{"formula": "GeSi2C3", "sg": "P3m1", "xc": "HSE06@PBE", "calculated minimum direct energy gap [eV]": 3.521}
{"formula": "lanthanum scandium aluminum oxide (LaScAl2O6)", "sg": "P-3m1", "xc": "PBE", "calculated minimum direct energy gap [eV]": 3.895}
{"formula": "α-MgCl2", "sg": "R-3m", "xc": "r2SCAN+D4", "calculated minimum direct energy gap [eV]": 6.474, "experiment": "band gap = 7.5 eV (estimated from Cl K X-ray emission and absorption spectra)"}
{"formula": "scandium indium nitride (Sc5In2N7)", "sg": "I4/mmm", "xc": "PBE", "calculated minimum direct energy gap [eV]": 0.238}